crystal; space group; case; theory; remark; formation energy from the elements [eV per atom]; experiment
HfZrS4; C2/m; two-dimensional structure, 1-layer slab; GGA-PBEsol; doubtful: it includes the strain energy of another functional's geometry; -1.66; -
NbZrN2; P-6m2; -; GGA-PBEsol; -; -1.58; -
α-SnO; -; two-dimensional structure, 1-layer slab; PBE+D3; doubtful: it includes the strain energy of another functional's geometry; -1.12; -
In4Se3S; Cm; -; PBE+D3(BJ); -; -0.50; -
Ti3CrN4; C2/m; -; optB88-vdW; doubtful: it includes the strain energy of another functional's geometry; -1.83; -
BaPbSr2Sn4O12; P4/mmm; -; MS2; doubtful: it includes the strain energy of another functional's geometry; -2.23; -
Ti4AlSi3; I4/mmm; -; PW91; doubtful: it includes the strain energy of another functional's geometry; -0.48; -
W2ReMoS7Se; Pm; -; optB88-vdW; doubtful: it includes the strain energy of another functional's geometry; -0.84; -
BiS2; C2/m; -; GGA-PBEsol; -; -0.33; -
MgCd4O5; Cm; -; GGA-PBE; doubtful: it includes the strain energy of another functional's geometry; -1.30; -
ZnSiP2; P3m1; -; MACE-MPA-0 (machine-learned potential); -; -0.21; ZnSiP2 (I-42d): formation enthalpy = -123.9 kJ/mol, or -0.321 eV/atom
MgZnCl4; C2/m; two-dimensional structure, 1-layer slab; PBE+D3(BJ); -; -1.57; -
InGa2Sb2As; P3m1; -; GGA-PBEsol; -; -0.10; -
Ti2Ga; P63/mmc; -; GGA-PBEsol; -; -0.44; formation enthalpy = -117 kJ/mol (powder, 298 K, direct synthesis calorimetry)
beta-MgPd3; Pm-3m; -; DFT-LDA; doubtful: it includes the strain energy of another functional's geometry; -0.47; -
TaNbAl6; C2/m; -; GGA-PBEsol; -; -0.38; -
BiSbSTe2; C2/m; two-dimensional structure, 1-layer slab; DFT-LDA; doubtful: it includes the strain energy of another functional's geometry; -0.20; -
Pt2Mo-type VNi2; Immm; -; optB86b-vdW; doubtful: it includes the strain energy of another functional's geometry; -0.26; -
Zr3Ti; Imm2; -; GGA-PBE; -; 0.04; -
α-GeSe; Pnma; -; DFT-LDA; -; -0.23; formation enthalpy = -50.3 kJ/mol (298.15 K)
PbSi2C2Sn; Cm; -; GGA-PBEsol; -; 0.40; -
BiIr2NbS8; Pmn21; -; MACE-MPA-0 (machine-learned potential); doubtful: it includes the strain energy of another functional's geometry; -0.41; -
Y2Sc3Al2InN8; Pmm2; -; GGA-PBEsol; doubtful: it includes the strain energy of another functional's geometry; -1.41; -
Au2AgSn; Cmcm; -; GGA-PBEsol; -; -0.10; -
SnSi2O6; C2; -; PBE+D2; doubtful: it includes the strain energy of another functional's geometry; -2.28; -
SbI3; -; two-dimensional structure; SCAN; doubtful: it includes the strain energy of another functional's geometry; -0.53; -
Bi2InSbS2Te4; Pm; sheet, 1 layer; vdW-DF-cx; doubtful: it includes the strain energy of another functional's geometry; -0.24; -
Ag3Cu3Sn2; Pmm2; -; PBE+D3(BJ); doubtful: it includes the strain energy of another functional's geometry; 0.07; -
Ag2GeS3; Cmc21; -; SevenNet-0 (machine-learned potential); -; -0.24; formation enthalpy = -198 kJ/mol (298 K, EMF)
Zr8C3N5; Cm; -; GGA-PBEsol; -; -1.59; -
Ga4ScAl3P8; Fmm2; -; PET-MAD-S 1.6 (machine-learned potential); -; -0.65; -
Cd3Hg2Te5; R3m; -; PBE+D4; -; -0.24; -